Computed values

C2Br6Se (P21/m), at 3 GPa; r2SCAN+D3(BJ); crystal density 4.292 g/cm3; mean nearest-neighbour (NN) spacing 1.918 Å; average distance from the Br site to its first coordination shell 2.099 Å
AlB2-type NbB2 (P6/mmm); DFT (r2SCAN); crystal density 6.866 g/cm3; mean nearest-neighbour (NN) spacing 2.008 Å; cell length a 3.101 Å; cell length c 3.325 Å; average distance from the Nb site to its 12 nearest neighbors 2.443 Å [measured: density = 6.97 g/cm³ (hexagonal), a = 3.089, c = 3.303 Å (AlB2 type (C32), ideal composition, X-ray diffraction)]
WMnSe4 (C2/m); rev-vdW-DF2; crystal density 7.511 g/cm3; mean nearest-neighbour (NN) spacing 2.478 Å; cell length a 13.57 Å; lattice constant b 3.393 Å; cell length c 5.899 Å; β angle of the conventional unit cell 115.5 °
Cs2RhBr5 (P4/mmm); DFT (r2SCAN); crystal density 4.213 g/cm3; mean nearest-neighbour (NN) spacing 2.824 Å; cell length a 7.658 Å; cell length c 5.163 Å; average distance from the Br site to its first coordination shell 2.529 Å
ScTaCoSi2 (C2/m); DFT (r2SCAN); crystal density 7.707 g/cm3; mean nearest-neighbour (NN) spacing 2.402 Å; cell length a 9.500 Å; lattice constant b 3.877 Å; cell length c 9.105 Å; β angle of the conventional unit cell 118.8 °
Sn3SeTe2 (P-3m1); DFT (r2SCAN); crystal density 6.254 g/cm3; mean nearest-neighbour (NN) spacing 3.105 Å; cell length a 4.425 Å; cell length c 10.81 Å; average distance from the Sn site to its 6 nearest neighbors 3.127 Å
Hg2CrAl3O8 (R-3m); DFT (r2SCAN); crystal density 7.122 g/cm3; mean nearest-neighbour (NN) spacing 1.970 Å; cell length a 5.943 Å; cell length c 15.14 Å; average distance from the Hg site to its 4 nearest neighbors 2.177 Å
CS2 (Cmce); HSE06+D3; crystal density 1.428 g/cm3; mean nearest-neighbour (NN) spacing 1.542 Å; cell length a 6.629 Å; lattice constant b 5.551 Å; cell length c 9.622 Å; average distance from the S site to its first coordination shell 1.542 Å [measured: density = 1.554 g/cm³, a = 6.344, b = 5.524, c = 8.997 Å (single crystal, 143 K, single-crystal X-ray diffraction, on the paper's own axes)]
CaSr3Pd (I4mm); DFT (r2SCAN); crystal density 3.091 g/cm3; mean nearest-neighbour (NN) spacing 2.942 Å; cell length a 6.047 Å; cell length c 12.03 Å; average distance from the Ca site to its first coordination shell 2.826 Å
Mg2MnBr6 (R-3); r2SCAN+rVV10; crystal density 4.059 g/cm3; mean nearest-neighbour (NN) spacing 2.670 Å; cell length a 6.631 Å; cell length c 18.79 Å; average distance from the Mg site to its 6 nearest neighbors 2.668 Å
Hf3Pt2NiSi3 (P3m1); DFT (r2SCAN); crystal density 11.15 g/cm3; mean nearest-neighbour (NN) spacing 2.542 Å; cell length a 4.218 Å; cell length c 10.33 Å; average distance from the Hf site to its first coordination shell 2.700 Å
C3H3BrN2S3 (P21/m); HSE06+D3; crystal density 1.942 g/cm3; mean nearest-neighbour (NN) spacing 1.374 Å; cell length a 7.125 Å; lattice constant b 7.106 Å; cell length c 8.329 Å; β angle of the conventional unit cell 99.62 °